DFT-PBE gives tetragonal CsBaAs in P4/nmm a heat of formation of -0.8 eV atom⁻¹.
r2SCAN+rVV10 gives rhombohedral Ag2TcCl6 in R-3 a maximum local moment m_max of 2.00 μB, a μ_0M of 0.00 T and a lowest energy among non-FM spin configurations, referenced to FM of -16 meV per magnetic atom.
r2SCAN+rVV10 predicts that K2NbRhP2 in Ibam has an atomic volume of 22 Å³/atom.
DFT-r2SCAN predicts that tetragonal Li2HfTaO4 in I-4m2 has a ρ of 9.46 g/cc, an energy relative to competing phases of 300 meV atom⁻¹, an E_coh per atom of 6.15 eV atom⁻¹ and an electronic density of states at the Fermi level N(E_F) of 0.18 per eV per atom.
DFT-r2SCAN gives monoclinic AgTi6S12 in C2/m a computed bandgap of 0.0 eV.
DFT-r2SCAN predicts that monoclinic LiSnMoF6 in Cm has a maximum local moment m_max of 1.64 μB, a μ_0M of 0.00 T and a lowest energy among non-FM spin configurations, referenced to FM of -1 meV per magnetic atom.
DFT-PBE predicts that orthorhombic SbOF in Pmn21 has an atomic volume of 17 Å³/atom. When SbOF (Pnma) is measured, the volume is 16.62 Å³/atom (diffraction).
DFT-r2SCAN gives monoclinic Ag3Zr2F14 in C2/m an atomic volume of 15 Å³/atom.
DFT-HSE06 gives cubic Cs2KLaCl6 in Fm-3m a computed E_g (direct) of 6.35 eV.
DFT-r2SCAN gives FeIr in Pm-3m an elastic shear modulus of 98 GPa and a Young's modulus of elasticity of 261 GPa.
DFT-HSE06 predicts that rhombohedral MnFe2O4 in R3m has a heat of formation of -1.8 eV atom⁻¹. When MnFe2O4 (spinel, Fd-3m) is measured, the formation enthalpy is -292.8 kcal/mol (298 K, galvanic cell EMF).
r2SCAN+U predicts that orthorhombic TiRuO4 in Pbcn has a ρ of 5.64 g/cc and an energy relative to competing phases of 45 meV atom⁻¹.
DFT-HSE06 gives cubic Cs3As in Fm-3m a computed bandgap of 1.3 eV.
r2SCAN+U predicts that tetragonal CoBr2 in I-42d has a max. AM spin splitting of 0.23 eV and a stabilization energy of the best altermagnetic state over the best non-altermagnetic state of 5.8 meV per magnetic atom.
DFT-r2SCAN gives tetragonal Na2Mn2OSe2 in I4/mmm a heat of formation of -1.4 eV atom⁻¹.
DFT-PBE predicts that orthorhombic Li3(BH4)I2 in Cmc21 has a total magnetic moment per atom of 0.0 μB/atom.
DFT-PBE predicts that Cs2CoSiO4 in I-4 has a heat of formation of -1.8 eV atom⁻¹.
HSEsol predicts that Cu2HgSiS4 in I-42m has an atomic volume of 19 Å³/atom.
DFT-PBE gives tetragonal Cs2BaAsI in P4/nmm an atomic volume of 53 Å³/atom.
DFT-r2SCAN predicts that Cs2HgGeF6 in Fm-3m has a ρ of 5.06 g/cc, an energy relative to competing phases of 74 meV atom⁻¹ and an E_coh per atom of 3.74 eV atom⁻¹.
r2SCAN+rVV10 predicts that tetragonal Na5La3O7 in I-4m2 has a heat of formation of -2.6 eV atom⁻¹.
r2SCAN+rVV10 predicts that tetragonal K2NiBr6 in P4/mnc has an atomic volume of 28 Å³/atom.
DFT-r2SCAN gives orthorhombic Li2VH4 in Pbam a total magnetic moment per atom of 0.0 μB/atom.
DFT-r2SCAN predicts that LiFeCrOsO6 in R3 has a total magnetic moment per atom of 0.1 μB/atom.